DFT results

When TiSi in Cmmm is calculated with r2SCAN, the average volume per atom is 14.4 Å3/atom. When CrMn2Ni in Fm-3m is calculated with PET-OMat-S (machine-learned potential), the average volume per atom is 12.3 Å3/atom. When C24H20Si in P-42_1c ((110) plane strained biaxially by -1%) is calculated with HSE06+D3, the average volume per atom is 9.7 Å3/atom. When unstrained C24H20Si (P-421c) is measured, the volume is 10.29 Å³/atom (293 K, diffraction). We ran MACE-MPA-0 (machine-learned potential) on Rh2Co in C2/m (+1.5% [010] uniaxial strain) and found that its average volume per atom is 13.3 Å3/atom. When NiGeO3 in R32 (R32 order with 88% unlike pairs) is calculated with r2SCAN (remark: not the ground state), the average volume per atom is 9.4 Å3/atom. We ran PBEsol on Pd2AuMg in P4_2/mmc and found that its average volume per atom is 15.6 Å3/atom. When GdAuOSe in P4/nmm is calculated with HSE06, the average volume per atom is 18.6 Å3/atom. When Ca2CrO3Cl in P4/nmm is calculated with LDA, the average volume per atom is 13.2 Å3/atom.